crystal  symmetry  theory  volume [Å³ per atom]  lab value
rocksalt sodium chloride  -  DFT (PBE)  23.0  volume 22.42 Å³/atom (295 K, diffraction)
molybdomenite (lead selenite)  -  MACE-MPA-0 (machine-learned potential)  17.1  volume 16.00 Å³/atom (diffraction)
ZrHfCSi  Pmc21  DFT (PBEsol)  14.1  -
fcc aluminum  -  DFT (PBEsol)  16.0  volume 16.41 Å³/atom (diffraction)
MoWMg2O8  C2  PET-OMat-S (machine-learned potential)  13.4  -
CuZrSiAs  P4/nmm  DFT-LDA  15.4  -
BiBa3Na3P2  P-6  DFT-LDA  29.4  -
SiGe  Pnma  DFT (PBE)  22.0  -
RbO  Immm  MACE-MPA-0 (machine-learned potential)  23.1  -
cubic strontium zirconate  -  MACE-MPA-0 (machine-learned potential)  14.8  SrZrO3 (Pnma): volume 13.79 Å³/atom (diffraction)
ZrO2  P42/nmc  DFT (PBEsol)  11.1  volume 11.13 Å³/atom (diffraction)
Al2GaIn5N8  Pm  DFT (PBE)  13.9  -
Zr2CN  R-3m  r2SCAN meta-GGA  12.6  -
Al4Ni3  C2/m  DFT (PBEsol)  14.0  -
WHfO4  Pmn21  PET-OMAD-S (machine-learned potential)  11.8  -
B4Sb3As  P-43m  DFT-LDA  16.4  -